AlGaIn₂Se₆, freestanding sheet, +6% biaxial strain in its plane / DFT-HSE06 / theoretical electronic band gap 1.92 eV
Ge₂O₈SiW (space group Imm2), at 4 GPa / rev-vdW-DF2 / theoretical electronic band gap 0.00 eV
HfO₈Ti₂Zr (space group Cm) / DFT-HSE06 / theoretical electronic band gap 5.06 eV
wurtzite SeZn (space group P6₃mc), +2.4% biaxial strain in the (10-10) plane / DFT (LDA) / theoretical electronic band gap 1.04 eV; vs experiment: unstrained SeZn (wurtzite, P63mc): band gap 2.8 eV (300 K, direct)
Ga₂S₃ (space group R-3) / DFT-r2SCAN / theoretical electronic band gap 0.85 eV; vs experiment: Ga2S3 (Cc): band gap 3.2 eV
C₂HfMo (space group P-3m1) / DFT-r2SCAN / theoretical electronic band gap 0.00 eV
LiMo₂NaO₄ (space group C2/m), +1.6% biaxial strain in the (100) plane / DFT-PBEsol / theoretical electronic band gap 0.00 eV
AuNa₂Sn (space group F-43m) / DFT-r2SCAN / theoretical electronic band gap 0.00 eV
HfSnSe4 (space group P-3m1), +0.8% biaxial strain in the (0001) plane / optB88-vdW / theoretical electronic band gap 0.29 eV
Mg₃PbSe₂Te₂ (space group Cm) / PW91 / theoretical electronic band gap 1.67 eV
HgGa2S4 (space group P-42m) / HSEsol / theoretical electronic band gap 2.06 eV; vs experiment: HgGa2S4 (I-4): band gap 3.0 eV (extrapolated to 0 K, by photoluminescence excitation, on a single crystal)
Al₂CdO₄ (space group I-4), at 4 GPa / PBE0@PBE / theoretical electronic band gap 5.27 eV
PtS₂Se₂Zr (space group P3m1) / HSE06@PBE / theoretical electronic band gap 1.03 eV
ordered In₀.₅Al₀.₅N (space group P3m1), +1.5% uniaxial strain along [0001] / HSE06@PBE / theoretical electronic band gap 1.19 eV; vs experiment: In0.5Al0.5N (alloy, wurtzite, P63mc): optical gap 2.56 eV (film, sputtered on sapphire, degenerate n-type 10^20-10^21 cm-3, Burstein-Moss shifted)
MnCoB2 (space group I-4m2) / DFT-r2SCAN / theoretical electronic band gap 0.00 eV
β-cristobalite-type GeO₂ (space group I-42d) / r²SCANh / theoretical electronic band gap 5.38 eV; vs experiment: GeO2 (rutile, P42/mnm): band gap 4.68 eV
In3Al2Sb5 (space group I-4m2), on the lattice of Ga3Al2Sb5 / DFT-PBE / theoretical electronic band gap 0.82 eV
AgBiS₂ (space group R-3m) / DFT-PBE / theoretical electronic band gap 1.09 eV; vs experiment: AgBiS2 (phase not stated): band gap 0.9 eV (reflectivity)
CCrNV (space group R3m) / AM05 / theoretical electronic band gap 0.00 eV
Au2NiSn (space group C2/m), at 0.5 GPa / DFT-PBE (remark: doubtful: it relaxed to a cell whose proportions differ from the given one's by over 8%) / theoretical electronic band gap 0.00 eV
CaHI, freestanding sheet, on the lattice of CaHBr / PBE+SOC / theoretical electronic band gap 3.25 eV
HfCl4 (space group P2/c) / HSE06@PBE / theoretical electronic band gap 5.46 eV
Ag₂AlPd (space group P3m1), at 2.5 GPa / DFT (LDA) / theoretical electronic band gap 0.00 eV
W4S7Se (space group Pm), +0.5% uniaxial strain along [010] / GFN1-xTB (tight binding) / theoretical electronic band gap 1.67 eV
chalcostibite CuS₂Sb / DFT-HSE06 / theoretical electronic band gap 1.65 eV; vs experiment: band gap 1.5 eV (approximate)
As₂Ga₄NP (space group Fmm2) / HSE06@PBE / theoretical electronic band gap 0.97 eV
ordered Ga₀.₅Al₀.₅N (space group P3m1) / WC / theoretical electronic band gap 2.84 eV
FeMnO₆Sr₂ (space group P4/mmm), -0.8% biaxial strain in the (100) plane / PW91 / theoretical electronic band gap 0.00 eV
ordered Sn₀.₁₂₅Si₀.₈₇₅C (space group Pm) / WC / theoretical electronic band gap 1.45 eV
Pb5CdS4Se2 (space group Amm2) / DFT (LDA) / theoretical electronic band gap 0.00 eV
ordered Ta₁.₅Nb₀.₅O₅ (space group Amm2), +1% uniaxial strain along [100] / DFT-HSE06 / theoretical electronic band gap 4.14 eV
HfZr2GeO8 (space group P-4m2) / HSE06@PBE / theoretical electronic band gap 2.25 eV